compound; space group; system; theory; average volume per atom [Å^3/atom]; observed
IGZO; #160; -1% biaxial strain in the (0001) plane; DFT (r2SCAN); 11.6; -
BaSr₃Te₄; #221; -; MACE-MPA-0 (machine-learned potential); 39.6; -
LaSc₂Zn; #99; -; N12; 24.6; -
Cs2SrOsO6; Fm-3m; -; SevenNet-l3i5+D3(BJ) (machine-learned potential); 17.3; -
GaAl₂InAs₂PSb; #6; -; DFT (r2SCAN); 25.1; -
MgZnO₂; #12; -; DFT (LDA); 9.2; -
AuCuZn₂; #59; -; hybrid DFT (HSE06); 14.6; AuCuZn2 (Fm-3m): volume = 14.38 Å³/atom (diffraction)
La₄O₄TeS; #65; -; DFT (PBEsol); 20.5; -